Calculated properties

Within r²SCAN-L, Na2AlGaS4 [I-42m] is found to have a calculated bandgap energy of 3.45 eV.
Co3Al2 [R-3m] was studied in DFT-HSE06, where its calculated bandgap energy equals 0.00 eV.
Within HSEsol, HfPt5 [Cmmm] is found to have a calculated bandgap energy of 0.00 eV.
Within DFT-PBEsol, HfAuAl [P63/mmc] is found to have a calculated bandgap energy of 0.00 eV.
HfTa2CN2 [Immm] was studied in DFT-HSE06, where its calculated bandgap energy equals 0.00 eV.
Within PBEsol+D3, Cu3AsS4 [P-43m] is found to have a calculated bandgap energy of 0.00 eV. In experiments on Cu3AsS4 (enargite, Pmn21), the band gap is 1.28 eV.
Within DFT-r2SCAN, HfTaNi4Si4 [Cmmm] (at 20 GPa) is found to have a calculated bandgap energy of 0.00 eV.
Within DFT-HSE06, Pb6SnSe7 [I4/mmm] is found to have a calculated bandgap energy of 0.47 eV.
CaMg3C8 [Immm] was studied in MGGAC, where its calculated bandgap energy equals 2.71 eV.
NaLa2TaO6 [P21/c] was studied in r²SCAN+SOC, where its calculated bandgap energy equals 4.53 eV.
Within DFT-PBEsol, Ba2Bi3 [Immm] ((001)-plane biaxial strain: +2%, cell clamped out of plane) is found to have a calculated bandgap energy of 0.00 eV. Experimentally, unstrained Ba2Bi3 (Immm) has a band gap of 0 eV (a metal, no gap).
CdMn2SnO6 [R3] was studied in DFT-PBEsol (remark: doubtful: the gap is so narrow that the bands may be crossed or inverted), where its calculated bandgap energy equals 0.08 eV.
SrFeCoSi2 [I-4m2] (biaxial ε∥ = +0.75%, (001) plane) was studied in rSCAN, where its calculated bandgap energy equals 0.00 eV.
TlPS3 [Immm] was studied in vdW-DF3-opt2, where its calculated bandgap energy equals 1.47 eV.
Within DFT-PBEsol, BaSrGe [F-43m] (cell parameters taken from BaSrSi) (remark: doubtful: the gap is so narrow that the bands may be crossed or inverted) is found to have a calculated bandgap energy of 0.05 eV.
Within DFT (LDA), ordered SnS0.5Te0.5 [Pmn21] is found to have a calculated bandgap energy of 0.21 eV.
ScAuPtZn [F-43m] was studied in DFT-PBEsol, where its calculated bandgap energy equals 0.00 eV.
CdBe3Te4 [Pmm2] was studied in DFT-HSE06, where its calculated bandgap energy equals 2.43 eV.
Within vdW-DF, SnBrI [C2/m] (cell parameters taken from PbBrI) is found to have a calculated bandgap energy of 1.95 eV.
Rb2HOBr [P21/m] was studied in PBEsol+D3(BJ), where its calculated bandgap energy equals 3.36 eV.
Within HISS, HfNb2VC4 [P4/mmm] is found to have a calculated bandgap energy of 0.00 eV.
PbCd3S4 [Cm] (cell parameters taken from PbCd3Se4) was studied in r²SCANh, where its calculated bandgap energy equals 1.88 eV.
Within PBEsol+DMFT, Ti2LiSb3 [P-4m2] is found to have a calculated bandgap energy of 0.00 eV.
Within DFT-HSE06, Ba2AuP [Fm-3m] (-0.75% biaxial strain in the (111) plane) is found to have a calculated bandgap energy of 0.98 eV.
Within DFT-HSE06, LiRhNiIn [F-43m] is found to have a calculated bandgap energy of 0.00 eV.
Within DFT-HSE06, Ti3V3C4Si2 [P3m1] (cell parameters taken from Ti3Ta3C4Si2) is found to have a calculated bandgap energy of 0.00 eV.
MnP-type PtGe ((001)-plane biaxial strain: +3%, cell clamped out of plane) was studied in HSE12s, where its calculated bandgap energy equals 0.00 eV. As measured, unstrained PtGe (B31, Pnma) has a band gap of 0 eV (a metal, no gap).
Within vdW-DF3-opt2, In2BiSbS2 [Cm] (-3% uniaxial deformation along [010], cell otherwise fixed) is found to have a calculated bandgap energy of 0.63 eV.
Within DFT-PBEsol, RbC2O2 [C2/m] (cell parameters taken from CsC2O2) is found to have a calculated bandgap energy of 2.71 eV.
Within DFT-PBEsol, MgAg2PbSe4 [I-42m] is found to have a calculated bandgap energy of 0.00 eV.
Within HSE12s, Ge4SSeTe2 [R3m] ((0001)-plane biaxial strain: -1.5%, cell clamped out of plane) is found to have a calculated bandgap energy of 0.29 eV.
Within HISS, CsRbAu2H6 [I-4m2] is found to have a calculated bandgap energy of 3.82 eV.